DFT results

At the PBEsol level, Ti$_{2}$InC MAX phase shows a volume of 14.7 Å³/atom.
At the PBE level, ScPO4 (space group I-4) shows a volume of 22.1 Å³/atom. In experiments on ScPO4 (I41/amd), the volume is 10.43 Å³/atom (diffraction).
At the LDA level, MgAgP (space group #189) shows a volume of 16.8 Å³/atom.
At the r²SCAN level, ZrMoCN (space group #156) (ε_[0001] = +3%, uniaxial) shows a volume of 11.7 Å³/atom.
At the rSCAN level, D023-ZrGa$_{3}$ shows a volume of 16.9 Å³/atom.
According to EAM (force field), Fe$_{3}$Cu (space group #65) has a volume of 11.9 Å³/atom.
According to PET-OMat-S (machine-learned potential), NdC₃O₆H₃ (space group R3m) has a volume of 10.5 Å³/atom. In the lab, it shows a volume of 10.12 Å³/atom (296 K, diffraction).
At the SevenNet-l3i5 (machine-learned potential) level, CoAuSi$_{2}$As$_{2}$ (space group #160) (remark: doubtful: it relaxed to a cell whose proportions differ from the given one's by over 8%) shows a volume of 16.4 Å³/atom.
At the PBEsol level, Lu2InGaO6 (space group R3) shows a volume of 12.4 Å³/atom.
At the PBEsol level, Li$_{4}$NbZn$_{3}$O$_{8}$ (space group #166) shows a volume of 9.4 Å³/atom.
At the PET-OMat-S (machine-learned potential) level, Fe$_{2}$CoPd$_{2}$Ni$_{3}$ (space group #25) shows a volume of 12.3 Å³/atom.
According to LDA, wurtzite Si$_{0.5}$Ge$_{0.5}$ (space group #186) (ε_[11$\bar{2}$0] = +1.2%, uniaxial) has a volume of 20.7 Å³/atom.